formula; space group; method; remark; result; observed
monoclinic CuMnO2; C2/m, #12; BEEF-vdW; -; "unit-cell parameter a 5.795 Å; unit cell dimension b 2.911 Å; c-axis length 5.945 Å; lattice parameter β 103.55 degrees"; a = 5.592, b = 2.883, c = 5.892 Å (on the paper's own axes)
chalcopyrite AgGaSe2; I-42d, #122; r2SCANh; -; calculated bandgap energy 1.4 eV; band gap 1.83 eV (direct)
rocksalt NaF; -; DFT-HSE06; -; K_0 50 GPa; bulk modulus 48.2 GPa (300 K, adiabatic)
BeI2; I41/acd; DFT-PBE; it relaxed far from the starting structure; E_form -0.6 eV/atom; BeI2 (phase not stated): formation enthalpy -188.7 kJ/mol (298 K)